Computed values

CaF2 (Fm-3m); DFT-PBE (remark: without LO-TO splitting); highest optical phonon frequency at Γ: 304 cm⁻¹ [expt.: highest zone-centre phonon 323 cm⁻¹ (fluorite, single crystal, 300 K, Raman spectroscopy)]
ordered GaTe$_{0.25}$Se$_{0.75}$ (P3m1, no. 156), -3% (0001) biaxial strain; DFT (LDA); calculated energy gap: 0.28 eV
CoZnCrO$_{4}$ (Imma, no. 74); DFT-r2SCAN; highest spin moment of any atom: 2.850 Bohr magnetons
AgCuAl$_{2}$ (P-3m1, no. 164); DFT-PBE; average volume per atom: 17.6 Å³ per atom
ordered W$_{0.5}$Mo$_{0.5}$STe (P3m1, no. 156); r2SCAN+rVV10; calculated energy gap: 0.63 eV
silver metaphosphate (R3m, no. 160); DFT-PBE; orientationally averaged effective hole mass (harmonic average): 3.447 m_0
hcp lithium metal (P6$_{3}$/mmc, no. 194); DFT (LDA) (remark: without LO-TO splitting); highest optical phonon frequency at Γ: 348 cm⁻¹
ordered CdS$_{0.25}$Se$_{0.25}$Te$_{0.5}$ (Pm, no. 6), -3% (001) biaxial strain; DFT-PBEsol; energy relative to the unstrained structure: 11.20 meV per atom; mean in-plane stress σ$_{∥}$ (positive = tensile): -1.950 GPa